DFT results

When Al₂GeS (#122) (at p = 4 GPa) is calculated with evGW0@PBEsol, the computed smallest direct gap is 2.135 eV.

We ran PBEsol+DMFT on Mo₃VSe₄Te₄ (#6) (uniaxial strain ∥ [010]: -3%) and found that its largest lasting moment of a d shell in the paramagnet is 0.482 μB, its largest instantaneous moment of a d shell is 1.917 μB and its mass enhancement of the quasiparticles is 1.311.

When Sc2HfTiRu2Co2 (P4mm) (+2.25% shear strain between [001] and [110]) is calculated with r²SCAN, the mean distance to the nearest neighbour is 2.668 Å, the shortest distance from Ti to its first shell of neighbours is 2.606 Å and the longest distance from Ti to its first shell of neighbours is 2.678 Å.

When ScPtNiGa (P63mc) is calculated with WC, the computed band gap is 0.00 eV.

We ran PBE+U on Zn2V2O7 (C2/c) and found that its volume is 14.1 Å³ per atom. Experiment gives Zn2V2O7 (C2/m) a volume of 12.71 Å³/atom (diffraction).

We ran HSE on KFe2S2 (I4/mmm) and found that its volume is 16.7 Å³ per atom.

We ran rVV10 on C₁₀H₆O₆ (#15) (at p = 3 GPa) (remark: doubtful) and found that its hole mass (harmonic mean over directions) is 2.000 m_e.

When Sn₆S₂SeTe₃ (#47) (same cell size and shape as Pb₆S₂SeTe₃) is calculated with r²SCAN, the mean distance to the nearest neighbour is 3.136 Å and the mean distance from the Sn site to its 6 nearest neighbours is 3.159 Å.

When LiVSe₂ (#164) (at p = 4 GPa) is calculated with PET-OMat-S (machine-learned potential), the bulk modulus is 63 GPa.

We ran GGA-PBEsol on Ca₂MgMoO₆ (#2) (same cell size and shape as Sr₂MgMoO₆) (remark: doubtful) and found that its median energy of the optical transitions is 6.766 eV.

We ran GGA-PBEsol on Ti₄CoCu₈Al₃ (#123) (-0.8% equibiaxial strain in (001)) and found that its density of states within about 0.4 eV of the Fermi level is 0.787 states/eV per atom, its spin polarisation near the Fermi level is -11.55 %, its largest spin moment on one atom is 1.289 μB, its energy relative to the unstrained cell is 0.589 meV/atom and its mean in-plane stress, positive in tension is -0.757 GPa.

When Ti4CN3 (Cmmm) (-1.6% uniaxial strain along [010]) is calculated with PET-OMAD-S (machine-learned potential), the energy relative to the unstrained cell is 4.291 meV/atom and the uniaxial stress, positive in tension is -9.411 GPa.

When Ca₄HgTe₄S (#71) is calculated with GGA-PBEsol, the formation energy is -1.34 eV per atom.

We ran GGA-PBEsol on Zn2Hg2Se3S (Pm) (remark: doubtful: the gap is so narrow that the bands may be crossed or inverted) and found that its computed band gap is 0.03 eV.

We ran DFT-LDA on SnGe (#186) and found that its longitudinal speed of sound in a polycrystal is 4.262 km/s, its transverse speed of sound in a polycrystal is 2.529 km/s and its elastic Debye temperature is 277.2 K.

When MoReS₄ (#164) (at p = 0.5 GPa) is calculated with DFT-LDA, the density of states within about 0.4 eV of the Fermi level is 0.559 states/eV per atom.